{"formula": "cubic FeRhCoSi", "sg": "No. 216", "xc": "PBEsol", "cell volume per atom [A^3/atom]": 12}
{"formula": "tetragonal Zr₂Si", "sg": "No. 140", "observed": "volume = 19.39 Å³/atom (diffraction)", "xc": "HISS", "cell volume per atom [A^3/atom]": 19}
{"formula": "rhombohedral Rb₄SeTe", "sg": "No. 166", "case": "-3.6% biaxial strain in the (11-20) plane, other dimensions held", "xc": "GW (G0W0@r2SCAN)", "computed minimum vertical band gap [eV]": 3.584}
{"formula": "hexagonal Li₂Ba₂SbBi", "sg": "No. 187", "xc": "optB88-vdW", "cell volume per atom [A^3/atom]": 33}